Simulation summary

* Sb4S3Se3 (space group #11): rev-vdW-DF2 theoretical widest gap in the density of states around EF 0.833 eV, theoretical HOMO-LUMO gap 0.833 eV; vs experiment: Sb4S3Se3 (alloy, Pnma): band gap 1.33 eV (nanostructure, optical absorption)
* CrAl7 (space group #225): HSE06 DOS within ~0.4 eV of EF 0.318 states/eV per atom, near-EF spin polarization 3.55 %, maximum spin magnetic moment on a single atom 3.752 μB
* CaMg5Cu2 (010) surface (space group #71), 8.2 Å film: HSEsol (remark: doubtful: it includes the strain energy of another functional's geometry) γ_surf 0.8 J/m^2
* KIBr6 (space group #2), neutral interstitial H atom (H_i), 24-atom cell, from the pure elements: LDA (remark: doubtful: it includes the strain energy of another functional's geometry) E_form 0.0 eV
* Ni4Au3In3 (space group #10): r2SCAN mean Au–neighbor distance (6 nearest neighbors) 2.670 Å
* MgHfO3 (space group R-3), neutral Hf vacancy, 40-atom cell: HSE06 theoretical widest gap in the density of states around EF 3.923 eV, theoretical HOMO-LUMO gap 0.000 eV, M_tot per cell 4 μB, maximum spin magnetic moment on a single atom 0.758 μB
* D019 Mn3Ga (space group #194): r2SCAN+rVV10 (remark: not the ground state) DOS within ~0.4 eV of EF 0.746 states/eV per atom, near-EF spin polarization -50.51 %, maximum spin magnetic moment on a single atom 3.617 μB; vs experiment: ordered moment 2.4 μB (D0_19, for Mn)
* TaNbRu5Co (space group #123), Fe-for-Co substitution (Fe_Co), 1 in 4: HSE06 (remark: doubtful) energy of substitution -3.6 eV
* β-magnesium silicide, As-for-Mg substitution (As_Mg), 1 in 32: LAK theoretical widest gap in the density of states around EF 0.718 eV, theoretical HOMO-LUMO gap 0.000 eV; vs experiment: undoped Mg2Si (antifluorite, Fm-3m): band gap 0.77 eV (0 K)
* Pt3In2 (space group P63/mmc), Cd substituting for In (site 2 of 3), 1 in 16: PBEsol (remark: doubtful) energy of substitution 0.7 eV
* RuCuGa2 (110) surface (space group #123), 8.8 Å film: r2SCAN γ_surf 1.2 J/m^2
* Bi5SbS2Te7 (space group Cm): LDA (remark: doubtful: it includes the strain energy of another functional's geometry) heat of formation -0.2 eV per atom